Calculated properties

PBEsol predicts that rhombohedral Co3Si4W (R3, rhombohedral) has a calculated band gap of 0.0 eV.

PBEsol gives monoclinic ordered Ga0.25In0.25Al0.5N (P2/m, monoclinic) a calculated band gap of 1.4 eV.

HSE06@PBE predicts that hexagonal SSeW (P-6m2, hexagonal) (biaxial ε∥ = -2.4%, (0001) plane) has a calculated band gap of 1.0 eV. Experimentally, SSeW (P3m1) has an optical gap of 1.89 eV (film, 1 layer, 4 K, reflectance contrast and photoluminescence).

HSE06 predicts that monoclinic FePS3 (C2/m, monoclinic) (biaxial ε∥ = -2.4%, (001) plane) (remark: not the ground state) has a calculated band gap of 2.6 eV.

PBE gives cubic ordered LaSe0.75S0.25 (Pm-3m, cubic) (at the lattice parameters of Lu4Se3S) a calculated band gap of 0.0 eV.

PBEsol gives wurtzite-derived N2SiZn (biaxial ε∥ = -0.5%, (001) plane) a calculated band gap of 3.5 eV.

GW (G0W0@PBE) predicts that MgSiN2 (P3m1) has a calculated band gap of 3.2 eV. Experimentally, MgSiN2 (Pna21) has a band gap of 5.6 eV (X-ray emission and absorption).

HSE06 predicts that trigonal AlGa2In3N6 (P3m1, trigonal) has a calculated band gap of 1.2 eV.

HSE06@PBE predicts that trigonal AsO6PbSb (P312, trigonal) (biaxial ε∥ = -1%, (0001) plane) has a calculated band gap of 3.3 eV.

PBE gives trigonal Ca2HN (P-3m1, trigonal) a calculated band gap of 1.7 eV.

SCAN gives trigonal CGe3Si2 (P3m1, trigonal) (under biaxial strain of -1.5% in the (0001) plane, other dimensions fixed) a calculated band gap of 0.0 eV.

PBE+D3 gives cubic BrNa (Fm-3m, cubic) (at the lattice parameters of AgBr) a calculated band gap of 4.5 eV. In experiments on unstrained BrNa (Fm-3m), the band gap is 7.7 eV (single crystal).

r2SCAN predicts that YSc2N3 (C2/m) (C2/m order with 50% unlike pairs) has a calculated band gap of 0.5 eV.

B3LYP gives wurtzite ClCu (P6_3mc, hexagonal) a calculated band gap of 2.1 eV. As measured, ClCu (γ) has a band gap of 3.4 eV (direct).

PBE gives monoclinic GeO7SiY2 (Cm, monoclinic) a calculated band gap of 4.4 eV.

HSE06@PBE predicts that monoclinic Al2As2LaRb (Pm, monoclinic) (remark: doubtful: the step to a band edge, which was taken from another method's bands, may not hold here) has a calculated band gap of 0.5 eV.